First-principles data

| formula | symmetry | system | theory | remark | result | measured |
|---|---|---|---|---|---|---|
| zinc germanium nitride (ZnGeN2) | R3m | - | PET-OMAD-S+D3(BJ) (machine-learned potential) | - | elastic constant C44 68.22 GPa | - |
| bismuth indium sulfide BiInS3 | R3c | - | GGA-PBEsol | - | theoretical smallest direct gap 1.425 eV | BiInS3 (Pnma): band gap 1.3 eV (film, 500 nm, optical absorption) |
| scandium indium aluminum nitride Sc3InAlN5 | I4mm | biaxial ε∥ = +2%, (110) plane | PET-MAD-S 1.6+D3(BJ) (machine-learned potential) | - | energy relative to the unstrained cell 10.48 meV/atom; mean in-plane stress, positive in tension 7.286 GPa | - |
| tungsten molybdenum nitride WMo7N8 | P3m1 | biaxial ε∥ = -0.5%, (0001) plane | GGA-PBEsol | - | volume 9.8 Å³/atom | - |
| HfTaCN | R3m | - | GGA-PBEsol | - | volume 11.2 Å³/atom | - |
| rutile titanium dioxide | P4_2/mnm | -1.6% [001] uniaxial strain | r2SCAN meta-GGA | - | lowest optical phonon at the zone centre (negative if imaginary) 98.58 cm⁻¹; mean electronic relative permittivity 6.911; long-wavelength refractive index (mean over directions) 2.629 | unstrained TiO2 (rutile, P42/mnm): electronic permittivity 7.37 (weighted mean over directions), refractive index 2.8 |
| InBNSb | P3m1 | biaxial ε∥ = -0.75%, (11-20) plane | GGA-PBEsol | - | strain normal to the (11-20) plane 0.425 % | - |
| Hf4CN3 | Cmmm | - | GGA-PBE | - | density of states within about 0.2 eV of the Fermi level 0.244 states/eV per atom | - |
| NaCl-type terbium nitride | - | +1.6% [111] uniaxial strain | GGA-PBE | - | net moment 3.03 μB/atom | unstrained TbN (Fm-3m): saturation moment per atom 4.25 μB (low-temperature saturation moment) |
| Ga3P2As | P3m1 | biaxial ε∥ = +0.8%, (0001) plane | GFN1-xTB (tight binding) | - | volume 23.2 Å³/atom | - |
| TiBr2 | P-3m1 | - | PBE+D3(BJ) | - | density 5.084 g/cm³; mean distance to the nearest neighbour 2.612 Å; lattice constant a 3.453 Å; lattice constant c 6.570 Å; mean distance from the Br site to its 3 nearest neighbours 2.612 Å | density 4.66 g/cm³ (CdI2 type, X-ray diffraction), a = 3.629, c = 6.492 Å (CdI2 type) |
| ScInN2 | P4/mmm | -1.5% uniaxial strain along [100] | GW (G₀W₀@PBEsol) | - | theoretical band gap 1.11 eV | - |
| Th-Co-Zn compound ThCoZn4 | Cmcm | - | GGA-PBEsol | - | energy of formation -0.16 eV/atom | - |
| lanthanum iron oxide La2FeO4 | I4/mmm | - | DFT-LDA | doubtful: it includes the strain energy of another functional's geometry | energy of formation -3.05 eV/atom | - |
| zirconium titanium oxide ZrTi3O8 | C222 | -2.4% [001] uniaxial strain, lateral dimensions fixed | GFN1-xTB (tight binding) | - | energy relative to the unstrained cell 4.950 meV/atom; uniaxial stress, positive in tension -6.269 GPa | - |
| cadmium manganese sulfide CdMnS2 | Cm | keeping the CdZnS2 lattice | GGA-PBEsol | - | largest spin moment on one atom 3.997 μB | - |